LiFeW2O8 (C2/c): theory against experiment

### Density
| source | value | notes |
|---|---|---|
| r²SCAN+U | 7.11 g/cm³ | calculated |
| experiment | 7.14 g/cm³ | directly measured density |
| experiment | 7.15 g/cm³ | X-ray density |

### Curie-Weiss temperature
| source | value | notes |
|---|---|---|
| r²SCAN+U | -49 K | calculated |
| experiment | -69.5 K | from the magnetic susceptibility, on a polycrystal |

### Volume
| source | value | notes |
|---|---|---|
| r²SCAN+U | 10.87 Å³/atom | calculated |
| experiment | 10.83 Å³/atom | 293 K, diffraction |
| experiment | 10.78 Å³/atom | diffraction |